Computed values

formula, space group, case, observed, method, remark, result
trigonal Cs2AgRhCl6, P-3m1, -, -, vdW-DF3-opt2, -, hole mass (harmonic mean over directions) 2.763 m_e; shear modulus (Hill average) 6.09 GPa; Young's modulus (Hill average) 16.09 GPa; elastic constant C11 35.26 GPa; elastic constant C12 11.18 GPa
tetragonal YAu2Sn, I4/mmm, -, -, DFT-r2SCAN, -, formation energy -0.71 eV per atom
LiTiRhPb, F-43m, -0.5% uniaxial strain along [001], -, DFT-HSE06, -, theoretical smallest direct gap 1.970 eV
tetragonal CoPt8, I4/mmm, +0.75% biaxial strain in the (001) plane, -, DFT-PBEsol, -, magnetic moment 0.44 μB per atom
tetragonal MnFe2Rh, I4/mmm, -, -, DFT-PBEsol, doubtful, lowest optical phonon at the zone centre (negative if imaginary) 178.8 cm⁻¹
rhombohedral BiFeO3, R3c, -, "volume = 12.46 Å³/atom (298 K, diffraction)", DFT-PBEsol, -, volume 12.1 Å³ per atom
rhombohedral InPSnS, R3m, -, -, DFT-HSE06, doubtful: it includes the strain energy of another functional's geometry, formation energy -0.14 eV per atom
CaMgAu2In2, P-3m1, -, -, OFR2, -, density of states within about 0.2 eV of the Fermi level 0.394 states/eV per atom
orthorhombic CN, Pnnm, +0.5% uniaxial strain along [010], -, optB88-vdW, -, lowest optical phonon at the zone centre (negative if imaginary) 294.1 cm⁻¹
orthorhombic Cs4Mg2Zn2As3P, Fmm2, -, -, PET-MAD-S 1.6 (machine-learned potential), -, shear modulus (Hill average) 18.65 GPa; Young's modulus (Hill average) 44.46 GPa; Poisson's ratio (Hill average) 0.192; longitudinal speed of sound in a polycrystal 3.263 km/s; transverse speed of sound in a polycrystal 2.014 km/s; elastic Debye temperature 215.1 K
rhombohedral Cu3SeS, R3, -, -, vdW-DF3-opt2, -, volume 15.7 Å³ per atom
orthorhombic WAlS4, Cmmm, -, -, DFT-PBEsol, -, formation energy -0.61 eV per atom
trigonal HfZrSnTe6, P3m1, -, -, optB88-vdW, -, lowest optical phonon at the zone centre (negative if imaginary) 11.10 cm⁻¹
monoclinic Zr2TaCN, C2, on the lattice of Zr2VCN, -, r2SCAN-L, -, density of states within about 0.2 eV of the Fermi level 0.335 states/eV per atom
Cs2PbF6, P-3m1, -, -, PET-MAD-S 1.6 (machine-learned potential), -, formation energy -2.68 eV per atom
rhombohedral BiGaF6, R-3, -, -, SevenNet-l3i5 (machine-learned potential), -, formation energy -2.57 eV per atom
tetragonal MgAg2Sn, P4/mmm, -, -, DFT-HSE06, doubtful: it includes the strain energy of another functional's geometry, formation energy -0.12 eV per atom
tetragonal ZrNbRe2, P4/mmm, +3.38% shear strain between [100] and [001], -, PBEsol+SOC, -, density of states within about 0.2 eV of the Fermi level 0.608 states/eV per atom; mean Fermi velocity 5.097 10⁵ m/s
monoclinic SrSnNb2O8, C2/m, -, -, DFT (LDA), doubtful: it includes the strain energy of another functional's geometry, formation energy -2.77 eV per atom
rhombohedral SnGe8C, R3m, -, -, DFT-PBEsol, without LO-TO splitting, highest zone-center phonon 608 cm⁻¹
tetragonal MgCdSi2P4, I-4, -, -, DFT-HSE06, -, formation energy -0.39 eV per atom
rhombohedral BiFeB2O6, R-3, -, -, HISS, not the ground state, lowest optical phonon at the zone centre (negative if imaginary) 117.8 cm⁻¹
monoclinic LaY2Tl3S3TeSe2, Cm, -, -, DFT-HSE06, doubtful, electron effective mass 1.37 electron masses
tetragonal HgZnTe2, I-42d, at 1.5 GPa, -, HISS, -, theoretical smallest direct gap 1.479 eV